| Crystal | Symmetry | System | Functional | Remark | Result | lab value |
|---|---|---|---|---|---|---|
| Al8Pd4Sr | No. 12 | platinum dopant on a palladium site, 1/8 substitution | r2SCAN | - | substitutional energy -0.5 eV | - |
| PtLaGe3 | No. 10 | (1 0 0) face, t_film = 4.2 Å | HSE06 | - | theoretical bandgap 0.0 eV | - |
| AgAu5 | No. 123 | - | HSE06 | - | DOS within ~0.4 eV of E_F 0.243 states/eV per atom | - |
| Ta4In4CO15 | No. 1 | - | HSE06 | - | theoretical largest eigenvalue gap in the neighborhood of the Fermi level 2.362 eV; theoretical gap between the highest occupied and lowest unoccupied levels 2.362 eV; maximum site-projected spin moment 1.165 μ_B | - |
| Sn2Ni | No. 62 | (0 1 0) face, t_film = 6.0 Å | TM | doubtful: it includes the strain energy of another functional's geometry | surface energy 1.0 J/m^2 | - |
| TaN | No. 194 | - | r2SCAN | - | mean atomic volume 11 Å^3/atom | volume = 9.89 Å³/atom (diffraction) |
| Lu4SO7 | Cm | - | r2SCAN | - | Debye temperature Θ_D from the average sound velocity 340.8 K | - |
| Bi3Zn3MgK | No. 160 | - | HSE06 | doubtful: it includes the strain energy of another functional's geometry | formation enthalpy -0.2 eV atom⁻¹ | - |